When TiGeSi2N4O2 (P1, no. 1) ([010] axis strained uniaxially by +2%) is calculated with DFT-PBE, the theoretical smallest valence-to-conduction band gap at the same k-point is 2.663 eV.
We ran DFT-PBE on stannic oxide (SnO2) (I4/m, no. 87) ([001] axis strained uniaxially by -0.8%) and found that its theoretical smallest valence-to-conduction band gap at the same k-point is 1.914 eV. Experiment gives unstrained SnO2 (tetragonal, P42/mnm) a band gap of 3.6 eV.
When Mg2TlInH6 (P4/mmm, no. 123) (+2.4% biaxial strain parallel to (100)) is calculated with DFT-PBE, the theoretical smallest valence-to-conduction band gap at the same k-point is 1.834 eV.
When Ga5Al3Se8 (P3m1) is calculated with PBE0@PBE, the theoretical smallest valence-to-conduction band gap at the same k-point is 2.638 eV.
We ran LDA (VWN) on LiNaClBr (R3m) (-3% biaxial strain in the (0001) plane) and found that its theoretical smallest valence-to-conduction band gap at the same k-point is 4.077 eV.
When rock-salt magnesium sulphide (+2.25% (111) biaxial strain, out-of-plane dimension fixed) is calculated with HSE06@PBE, the theoretical smallest valence-to-conduction band gap at the same k-point is 4.449 eV.
When Ta3NbO10 (Pm) (+3% biaxial strain in the (100) plane) is calculated with DFT-PBEsol, the theoretical smallest valence-to-conduction band gap at the same k-point is 2.045 eV.
We ran PBE0@PBE on a two-dimensional (2D) nanosheet of PtPdS4 (+1.5% in-plane biaxial strain) and found that its theoretical smallest valence-to-conduction band gap at the same k-point is 2.430 eV.
When α′-gallium sesquisulfide (Cc, no. 9) is calculated with DFT (LDA), the theoretical smallest valence-to-conduction band gap at the same k-point is 1.781 eV. In the lab, it shows a band gap of 2.8 eV.
We ran HSE03 on AuScSe2 (P3m1, no. 156) and found that its theoretical smallest valence-to-conduction band gap at the same k-point is 0.595 eV.
We ran HSE06@PBE on Ga5Al3N8 (Cm, no. 8) (50% unlike-species pairs, Cm ordering) and found that its theoretical smallest valence-to-conduction band gap at the same k-point is 3.768 eV.
When Cd2GeSiO6 (R3, no. 146) is calculated with r2SCAN+rVV10, the theoretical smallest valence-to-conduction band gap at the same k-point is 2.880 eV.
When ZrSSe (P-3m1, no. 164) is calculated with GFN1-xTB (tight binding) (remark: doubtful: it relaxed to a cell whose proportions differ from the given one's by over 8%), the theoretical smallest valence-to-conduction band gap at the same k-point is 0.162 eV.
We ran HSE06@PBE on elpasolite cesium lithium lanthanum chloride (Fm-3m, no. 225) (cell parameters taken from Cs2LiYCl6) (remark: doubtful) and found that its theoretical smallest valence-to-conduction band gap at the same k-point is 8.367 eV.
We ran DFT-r2SCAN on a two-dimensional (2D) nanosheet of SnPtSe4 and found that its theoretical smallest valence-to-conduction band gap at the same k-point is 1.500 eV.
When HfSnO4 (Cmmm) (-0.75% biaxial strain in the (001) plane) is calculated with DFT-PBEsol, the theoretical smallest valence-to-conduction band gap at the same k-point is 2.352 eV.
We ran DFT-PBEsol on GeSiN2O (Cc, no. 9) (+1% biaxial strain parallel to (001)) and found that its theoretical smallest valence-to-conduction band gap at the same k-point is 3.671 eV.
When SiC (P3m1) (at 4.5 GPa) is calculated with PBE0@PBE, the theoretical smallest valence-to-conduction band gap at the same k-point is 4.568 eV. Measurements on SiC (cubic, F-43m) at ambient pressure find a smallest direct gap of 6.0 eV (300 K).
When ZnGa2Se4 (Ama2) (-1% biaxial strain in the (001) plane) is calculated with HSE06@PBE, the theoretical smallest valence-to-conduction band gap at the same k-point is 1.761 eV. Measurements on unstrained ZnGa2Se4 (defective stannite, I-42m) find a band gap of 2.44 eV (single crystal, 0 K, temperature-dependent optical absorption).
When K5CuSb2 (R-3m, no. 166) (+2.4% (0001) biaxial strain, out-of-plane dimension fixed) is calculated with PBEsol0, the theoretical smallest valence-to-conduction band gap at the same k-point is 2.105 eV.
When α′-aluminium hydride is calculated with DFT-PBE, the theoretical smallest valence-to-conduction band gap at the same k-point is 3.192 eV. Experiment gives AlH3 (R-3c) an optical gap of 3.72 eV (powder, UV-vis diffuse reflectance absorption edge).
When InGa2AlSe4 (P3m1, no. 156) (+2% (0001) biaxial strain, out-of-plane dimension fixed) is calculated with HSE06@PBE, the theoretical smallest valence-to-conduction band gap at the same k-point is 1.182 eV.
We ran revTPSS on Cd3Ga2SnO8 (Cm, no. 8) (+2% biaxial strain parallel to (100)) and found that its theoretical smallest valence-to-conduction band gap at the same k-point is 0.435 eV.
We ran DFT-r2SCAN on PbSrF4 (R-3m, no. 166) (cell parameters taken from BaSrF4) and found that its theoretical smallest valence-to-conduction band gap at the same k-point is 5.411 eV.
We ran vdW-DF2 on Sn3SiO8 (R-3, no. 148) and found that its theoretical smallest valence-to-conduction band gap at the same k-point is 1.250 eV.
We ran PBE0@PBE on GeSi5N8 (I-4, no. 82) and found that its theoretical smallest valence-to-conduction band gap at the same k-point is 5.932 eV.
We ran GW (G0W0@PBE) on Ba2BiTaO6 (C2/m) and found that its theoretical smallest valence-to-conduction band gap at the same k-point is 3.506 eV. In the lab, Ba2BiTaO6 (R-3) shows a band gap of 3.2 eV (film, 40 nm, optical absorption).
When InGaAl4P6 (C222, no. 21) ([010] axis strained uniaxially by +0.75%) is calculated with GLLB-SC, the theoretical smallest valence-to-conduction band gap at the same k-point is 2.715 eV.
When spinel cadmium gallium oxide is calculated with WC, the theoretical smallest valence-to-conduction band gap at the same k-point is 1.553 eV. Experimentally, CdGa2O4 (Fd-3m) has a band gap of 3.5 eV (powder, diffuse reflectance).
We ran GW (G0W0@PBE) on marcasite-type FeSe2 (Pnnm) (remark: doubtful) and found that its theoretical smallest valence-to-conduction band gap at the same k-point is 0.816 eV.
When a two-dimensional (2D) nanosheet of indium oxide chloride (InOCl) is calculated with DFT-HSE06, the theoretical smallest valence-to-conduction band gap at the same k-point is 4.520 eV.
When PbCdTe2 (P3m1, no. 156) is calculated with HSE06@PBE, the theoretical smallest valence-to-conduction band gap at the same k-point is 1.925 eV.